Computed values

- In4Te3 (space group R-3m): optB88-vdW V/N 32.3 Å^3/atom [measured: In4Te3 (Pnnm): volume 31.62 Å³/atom (diffraction)]
- trigonal Ge2Si (space group P-3m1): DFT-PBE V/N 22.7 Å^3/atom
- wurtzite GaP (space group P63mc), -1.5% biaxial strain in the (0001) plane: GFN1-xTB (tight binding) V/N 22.0 Å^3/atom [measured: unstrained GaP (F-43m): volume 20.24 Å³/atom (diffraction)]
- monoclinic Co6HfZr2Si6 (space group C2/m), biaxially strained by -0.8% in the (001) plane: DFT-PBEsol V/N 12.9 Å^3/atom
- tetragonal WCu (space group P4/mmm): DFT-PBEsol V/N 13.6 Å^3/atom
- tetragonal HfZrO4 (space group P4/mmm): DFT-PBE V/N 11.0 Å^3/atom
- TaNbN2 (space group P3m1): DFT-PBE V/N 13.2 Å^3/atom
- wurtzite BeTe (space group P63mc): PBE+D3(BJ) V/N 21.8 Å^3/atom